Calculated properties

1. Bi4 Co1 P4 Rh3 in P1, -3% equibiaxial strain in (100): WC (remark: doubtful: the average over energy may be far from the value at the Fermi level itself, and can even change the other way) density of states within about 0.4 eV of the Fermi level 0.237 states/eV per atom
2. Co1 O2 S2 Sr2 Zn1 in P3m1: r2SCAN net magnetic moment 0.37 μB per atom
3. Bi3 Fe3 O12 Sr1 Ti1 in R3: HSE06 volume 12.5 Å³ per atom
4. YAG (Y3Al5O12) in Ia-3d: r2SCAN lowest optical phonon at the zone centre (negative if imaginary) 120.1 cm⁻¹
5. Cu1 Mg1 Rb1 Te2 in I-4m2: OFR2 computed band gap 1.92 eV
6. Al1 Ba1 O4 Y1 in I4mm: LDA+U+SOC hole mass (harmonic mean over directions) 1.260 m_e
7. Ag1 Cl6 Cs2 Rh1 in Fm-3m: PET-OMAD-S (machine-learned potential) shear modulus (Hill average) 13.48 GPa, Young's modulus (Hill average) 36.00 GPa, elastic constant C11 54.39 GPa, elastic constant C12 27.46 GPa, elastic constant C44 13.49 GPa, Poisson's ratio (Hill average) 0.335
8. F6 Sb1 Tl1 in R-3: PBEsol+U hole mass (harmonic mean over directions) 3.173 m_e
9. C2 Cr1 N2 V3 in P-6m2: PET-OMat-S (machine-learned potential) volume 8.8 Å³ per atom
10. In1 Ir2 Ta1 in P4/mmm: v2-sregTM density of states within about 0.2 eV of the Fermi level 0.745 states/eV per atom, mean Fermi velocity 3.976 10⁵ m/s
11. MgZn3Se4 in P-4m2: PBEsol+U volume 23.3 Å³ per atom
12. As1 Cu1 Se4 in C2/m: PBEsol volume 19.3 Å³ per atom
13. Hf1 Se3 in P2_1/m, -1% equibiaxial strain in (001): TASK onset of strong absorption (10 per μm) 2.148 eV, reflectance at 589 nm 31.53 %, refractive index at 589 nm 3.513, extinction coefficient at 589 nm 0.396, refractive index at 193 nm 2.295, extinction coefficient at 193 nm 1.674
14. Br6 Nb1 V1 in P-31m, lattice fixed to that of NbVI6: HSE06+D3(BJ) computed band gap 1.42 eV
15. Lu2Ge2O7 in P43212: PBEsol elastic constant C33 280.0 GPa, elastic constant C44 47.92 GPa, Poisson's ratio (Hill average) 0.314, longitudinal speed of sound in a polycrystal 5.697 km/s, transverse speed of sound in a polycrystal 2.969 km/s, elastic Debye temperature 425.9 K
16. Cr1 Ir9 V2 in P4/mmm: r2SCAN formation energy -0.43 eV per atom
17. PbSnMgSe3 in Imm2: PBEsol computed smallest direct gap 0.745 eV
18. Ca2 Cd3 La1 Pd1 Pt2 in Amm2: PET-OMat-S (machine-learned potential) formation energy -0.76 eV per atom
19. C10H12Br2CuN4O2 in P-1: r²SCAN+D3(BJ)-ATM largest spin moment on one atom 0.557 μB
20. SrMnBi2 in I-4m2, at 1.5 GPa: N12 largest spin moment on one atom 3.360 μB [expt.: SrMnBi2 (I4/mmm) at ambient pressure: ordered moment 3.75 μB (single crystal, for Mn, 10 K, single-crystal neutron diffraction)]
21. Fe2 Mo3 in P4/mmm: SevenNet-l3i5 (machine-learned potential) bulk modulus 204 GPa
22. Co5 Ge1 Pb1 in P4/mmm: HSE06 (remark: doubtful: the cell isn't fully relaxed) net magnetic moment 1.39 μB per atom
23. Cu2 Li1 Y2 in P4/mbm, at 4 gigapascals: r2SCAN lattice constant a 7.487 Å, lattice constant c 3.574 Å, density 5.170 g/cm³, mean distance to the nearest neighbour 2.752 Å, shortest distance from Li to its first shell of neighbours 2.978 Å, longest distance from Li to its first shell of neighbours 3.574 Å
24. Co1 Nb5 Si2 in P-4m2: PBEsol bulk modulus 201 GPa